{"formula": "MoReS4", "case": "nanosheet", "xc": "PBEsol", "work function Φ [eV]": 4.52}
{"formula": "lanthanum lutetium oxide", "sg": "P3m1", "xc": "PBEsol", "a-axis lattice constant [angstrom]": 3.729, "unit-cell parameter c [angstrom]": 5.855, "mass density [g/cm3]": 8.522, "average distance from each atom to its closest neighbor [angstrom]": 2.255}
{"formula": "cubic Laves phase LuCo2", "xc": "PBEsol", "remark": "without LO-TO splitting", "ω_max(Γ) [1/cm]": 279}
{"formula": "beta-Si3N4", "sg": "P63/m", "case": "-1% biaxial strain in the (0001) plane", "xc": "PBE", "lattice strain perpendicular to the (0001) planes [%]": 0.426}
{"formula": "hafnium trisulphide", "sg": "P21/m", "case": "(001) in-plane biaxial strain of +1.5%", "xc": "PBE+D3(BJ)", "longest S bond length in the first coordination shell [angstrom]": 2.710, "lattice strain perpendicular to the (001) planes [%]": -0.846}
{"formula": "Cd2MnZnTe4", "sg": "Cm", "case": "+3% uniaxial strain along [100]", "xc": "rSCAN", "total magnetic moment per atom [μB per atom]": 0.62}
{"formula": "ordered Sn0.25Ge0.25Si0.5O2", "sg": "Pmmm", "xc": "rigid-ion Morse (force field)", "remark": "without LO-TO splitting", "ω_max(Γ) [1/cm]": 999}
{"formula": "CaY2CrO6", "sg": "R-3", "case": "(0001) in-plane biaxial strain of -1%", "xc": "PBEsol", "lattice strain perpendicular to the (0001) planes [%]": 0.542}
{"formula": "LaDyFe2O6", "sg": "Pmc21", "xc": "PBE+U", "mean atomic volume [Å3/atom]": 12.0}
{"formula": "Pb2CGe", "sg": "R3m", "xc": "r2SCAN", "remark": "doubtful: it includes the strain energy of another functional's geometry", "formation enthalpy [eV atom⁻¹]": 0.40}
{"formula": "rhombohedral KNbO3", "sg": "R3m", "xc": "HSE06@PBE", "calculated band gap [eV]": 4.00}
{"formula": "Hf2ZrSSe5", "sg": "P3m1", "case": "(0001) in-plane biaxial strain of +0.8%", "xc": "HSE06", "calculated band gap [eV]": 1.01}
{"formula": "bismuth monoselenide", "sg": "P63/mmc", "xc": "GFN1-xTB (tight binding)", "Debye temperature ΘD from the average sound velocity [K]": 231.9}
{"formula": "L12 TaRh3", "xc": "r2SCAN", "remark": "without LO-TO splitting", "ω_max(Γ) [1/cm]": 228}
{"formula": "MnFe2Co", "sg": "P3m1", "xc": "SCAN", "remark": "doubtful: it includes the strain energy of another functional's geometry", "formation enthalpy [eV atom⁻¹]": 0.38}
{"formula": "B6N3AsP2", "sg": "Cm", "case": "(001) in-plane biaxial strain of +1%", "xc": "GFN1-xTB (tight binding)", "mean atomic volume [Å3/atom]": 9.2}
{"formula": "Ni5S8", "sg": "C2/m", "xc": "PBE", "shortest Ni–neighbor distance in the first coordination shell [angstrom]": 2.220, "longest Ni bond length in the first coordination shell [angstrom]": 2.655}
{"formula": "PdNi7Ge4Si4", "sg": "Pm", "case": "uniaxially strained by +0.8% along [001]", "xc": "r2SCAN", "a-axis lattice constant [angstrom]": 5.313, "b-axis length [angstrom]": 6.737, "unit-cell parameter c [angstrom]": 5.818, "mass density [g/cm3]": 7.337, "average distance from each atom to its closest neighbor [angstrom]": 2.306, "shortest Si–neighbor distance in the first coordination shell [angstrom]": 2.247}
{"formula": "ordered Ga3.5Al0.5NAs3", "sg": "R3", "xc": "PBE", "mean atomic volume [Å3/atom]": 18.9}
{"formula": "Zn3STe2", "sg": "P3m1", "xc": "Stillinger-Weber (force field)", "bulk elastic modulus [GPa]": 83}
{"formula": "La2Au2GeIn", "sg": "P3m1", "case": "uniaxially strained by +2% along [1-100]", "xc": "PBEsol", "mean atomic volume [Å3/atom]": 24.2}
{"formula": "cubic PbTiO3", "sg": "Pm-3m", "xc": "PBEsol+U", "remark": "doubtful", "electron effective mass m* [m₀]": 0.73}
{"formula": "monoclinic hafnium(IV) oxide", "case": "(001) in-plane biaxial strain of -0.75%", "xc": "r2SCAN", "longest O bond length in the first coordination shell [angstrom]": 2.247, "lattice strain perpendicular to the (001) planes [%]": 0.754}
{"formula": "ordered TiSe1.5Te0.5", "sg": "P-3m1", "case": "lattice fixed to that of Hf2Se3Te", "xc": "PBE+D3(BJ)", "average distance from each atom to its closest neighbor [angstrom]": 2.650, "Ti-site bond length averaged over the 6 nearest neighbours [angstrom]": 2.651}
{"formula": "rock-salt AgCl", "sg": "Fm-3m", "case": "+0.75% uniaxial strain along [110]", "xc": "GFN1-xTB (tight binding)", "mean atomic volume [Å3/atom]": 21.7, "experiment": "unstrained AgCl (Fm-3m): volume 21.33 Å³/atom (diffraction)"}
{"formula": "BePb4SSe4", "sg": "I4mm", "xc": "PBE", "mass density [g/cm3]": 7.053, "average distance from each atom to its closest neighbor [angstrom]": 2.620, "a-axis lattice constant [angstrom]": 4.309, "unit-cell parameter c [angstrom]": 30.06, "Be-site bond length averaged over the 6 nearest neighbours [angstrom]": 2.776}
{"formula": "NiCu2Zn", "sg": "P4/mmm", "case": "+2% equibiaxial strain in (001), other strain components zero", "xc": "PBEsol", "density of electronic states g(E) within roughly 0.2 eV on either side of the Fermi level [states/eV per atom]": 0.290, "average vF [10⁵ m/s]": 6.316, "energy relative to the unstrained structure [meV atom⁻¹]": 9.460, "avg. in-plane stress (+ = tension) [GPa]": 6.552}
{"formula": "Zr3GeO8", "sg": "Amm2", "xc": "HSE06", "calculated minimum direct energy gap [eV]": 4.404}
{"formula": "ordered InSe0.5S0.5", "case": "nanosheet, in-plane strain: +0.5%, biaxial", "xc": "PBE", "remark": "doubtful", "ionization potential [eV]": 6.01}
{"formula": "SnSi2Ge3", "sg": "Imm2", "case": "uniaxially strained by +1% along [001]", "xc": "r2SCAN", "mean atomic volume [Å3/atom]": 23.6}
{"formula": "copper", "sg": "Fd-3m", "xc": "PBE", "density of electronic states g(E) within roughly 0.2 eV on either side of the Fermi level [states/eV per atom]": 0.334, "energy relative to hcp [meV atom⁻¹]": 148.4}
{"formula": "Cs2MgH2F2", "sg": "I4/mmm", "case": "uniaxially strained by +3% along [001]", "xc": "GW (G0W0 from PBEsol)", "calculated minimum direct energy gap [eV]": 6.141}